First-principles data

crystal, symmetry, theory, remark, net moment [μB/atom], experiment
α-Zn2V2O7, C2/c, r²SCANh, -, 0.00, -
rhombohedral FePd23Sb12Te12, R3, r2SCAN meta-GGA, the magnetic order is undecided, 0.00, -
PtAl5, I4/mcm, r2SCAN meta-GGA, -, 0.00, -
calcite-type VBO3, R-3c, r²SCAN+U, -, 0.40, net moment 0.362 μB/atom (from static magnetisation)
tetragonal WNi4 intermetallic, I4/m, r2SCAN meta-GGA, -, 0.00, -
rhombohedral gallium aluminum antimonide (GaAl4Sb5), R3m, r2SCAN meta-GGA, -, 0.00, -
trigonal potassium vanadium oxide (K3V3O8), P-3m1, r²SCAN+U, -, 0.00, -
triple perovskite Ba3CoNb2O9, -, r²SCAN+U, -, 0.00, "saturation moment per atom 0.14 μB (powder, in a saturating field, 0.64 K, high-field VSM)"
monoclinic V2O3(OH)2, C2/m, r²SCAN+U+rVV10, the magnetic order is undecided, 0.22, -
Ti2CdC, P63/mmc, DFT (PBEsol), -, 0.00, -
monoclinic barium lanthanum ruthenium oxide (Ba2LaRuO6), C2/m, r2SCAN meta-GGA, -, 0.00, -
MgZnSe2, Pmn21, r²SCAN+rVV10, -, 0.00, -
Os3Si, P4/mmm, r2SCAN meta-GGA, -, 0.00, -
orthorhombic Sr2Au3Sn5 intermetallic, Cmc2_1, r²SCAN+rVV10, -, 0.00, -
orthorhombic ZrAg20Au15 intermetallic, Pmm2, r2SCAN meta-GGA, -, 0.00, -
orthorhombic LiBa3Mg intermetallic, Pmc2_1, DFT (PBEsol), -, 0.00, -
cubic Ti4BC3, Pm-3m, r2SCAN meta-GGA, -, 0.00, -
tetragonal calcium cadmium nitride (Ca2CdN2), I4/mmm, r²SCANh, -, 0.00, -
Hf3ZrN, Cm, DFT-LDA, -, 0.00, -
rhombohedral magnesium gallium selenide (Mg3Ga2Se6), R3, r²SCAN+rVV10, -, 0.00, -
monoclinic zirconium titanium oxide (ZrTi2O6), C2/m, HSE06 hybrid DFT, -, 0.00, -
tetragonal calcium titanium oxide (Ca3Ti2O7), I4/mmm, HSE06 hybrid DFT, -, 0.00, -
orthorhombic cobalt germanide (Co2Ge), Pnma, DFT (PBEsol), -, 0.25, -
cubic In7GeIrO8, F-43m, r2SCAN meta-GGA, -, 0.00, -